DFT results

Formula	Space group	observed	Method	Remark	Energy of formation [eV per atom]
Cu3 Ta1	P6_3/mmc	-	vdW-DF-cx	-	0.18
dimolybdenum phosphide	I4/mcm	-	hybrid DFT (HSE06)	-	-0.34
Mg2HgCdTe4	P3m1	-	MACE-MPA-0 (machine-learned potential)	-	-0.62
C6HBr2N3O6	C2	-	DFT-LDA	doubtful: it includes the strain energy of another functional's geometry	-0.21
CrV2MoO6	R3	-	AM05	doubtful: it includes the strain energy of another functional's geometry	-2.15
87R-SiC	R3m	SiC (phase not stated): formation enthalpy -0.325 eV/atom (298 K)	PET-OMAD-S (machine-learned potential)	-	-0.27
Bi3 Sb2 Te2	C2/m	-	PET-OMAD-S (machine-learned potential)	-	-0.03
HgZn3Se3Te	R3m	-	mBEEF	-	-0.54
Au5 Pd4	C2/m	-	DFT (r2SCAN)	-	-0.11
In4 Mn1 Ni5	P4/mmm	-	PET-OMat-S (machine-learned potential)	-	-0.08
Fe2 Ni2 Pd1 Pt2	C2/m	-	DFT (r2SCAN)	doubtful: it includes the strain energy of another functional's geometry	-0.17
Rh1 Ta1	P4/nmm	-	DFT (PBEsol)	-	-0.39
Ag3BiO4	Amm2	-	hybrid DFT (HSE06)	doubtful: it includes the strain energy of another functional's geometry	-0.10
Ba1 I6 Sr1 Tl2	R3	-	hybrid DFT (HSE06)	doubtful: it includes the strain energy of another functional's geometry	-1.53
K1 La1 O6 Sn2	P4/mmm	-	DFT (r2SCAN)	-	-2.41
Au1 Br3 Cl1 Ga1	P1	-	DFT (PBEsol)	-	-0.70
Nb1 Ni8	I4/mmm	-	SevenNet-l3i5 (machine-learned potential)	-	-0.14
Fe5 Ni1 Pd1 Pt1	Imma	-	DFT (PBEsol)	-	-0.02
Ba9Te2SeC9	P-62m	-	PBEsol+D3(BJ)	doubtful: it includes the strain energy of another functional's geometry	-0.42
titanium monoantimonide	P2_13	TiSb (P63/mmc): formation enthalpy -126.6 kJ/mol (powder, 298 K, high-temperature direct synthesis calorimetry)	hybrid DFT (HSE06)	-	-0.57
C6H8Ga2O4	P-1	-	SevenNet-l3i5+D3(BJ) (machine-learned potential)	-	-0.60
Ga2 O6 Sn1 Zn1	R3	-	MACE-MPA-0 (machine-learned potential)	-	-1.81
Hf2O	P-3m1	-	hybrid DFT (HSE06)	-	-1.83
Ag1 As1 Ba1 S4	I-4	-	WC	doubtful: it includes the strain energy of another functional's geometry	-0.62
Be8HfZr3	Fmmm	-	DFT (PBEsol)	-	-0.16
Cd1 Mg1 O4 Zn2	R3m	-	MACE-MPA-0 (machine-learned potential)	-	-1.73
C2H6Br5SeTa	Cmc2_1	-	DFT-LDA	doubtful: it includes the strain energy of another functional's geometry	-0.62
Ag1 Cu1 Se4 Sn1 Zn1	P1	-	hybrid DFT (HSE06)	-	-0.50
carbon dioxide	Fm-3m	-	TPSS	-	2.26
Sr2CdGeN	P21/m	-	vdW-DF2	-	-0.57
F4 H2 Mg1	C2/m	-	rev-vdW-DF2	-	-2.38
Au5 Fe2 Si1	Pbam	-	BEEF-vdW	not the ground state	0.21